First-principles data

1. Be3Ge4MgP8 (C2, no. 5), -0.75% biaxial strain in the (001) plane: DFT-r2SCAN volume per atom 18.4 A^3/atom
2. Al4CoRh2 (P4/mmm, no. 123): DFT-r2SCAN volume per atom 14.1 A^3/atom
3. Fe6GaGe (P4/mmm, no. 123): SevenNet-0 (machine-learned potential) volume per atom 12.1 A^3/atom
4. As4Ca2Ir3 (P4mm, no. 99), +1.5% uniaxial strain along [001]: DFT-r2SCAN volume per atom 19.2 A^3/atom
5. ordered Ga0.875Al0.125Se0.625S0.375 (P3m1, no. 156), at 1 GPa: HSE06+D3 volume per atom 23.0 A^3/atom
6. PtTe6V2 (C2/m, no. 12): rev-vdW-DF2 volume per atom 24.7 A^3/atom
7. O3SbTi (R3m, no. 160): DFT-PBEsol volume per atom 12.9 A^3/atom
8. NaTaO3 (sodium tantalate) (Pnma, no. 62), at 3 GPa: PET-OMat-S (machine-learned potential) volume per atom 12.9 A^3/atom; vs lab value: NaTaO3 (Pnma) at ambient pressure: volume = 11.74 Å³/atom (diffraction)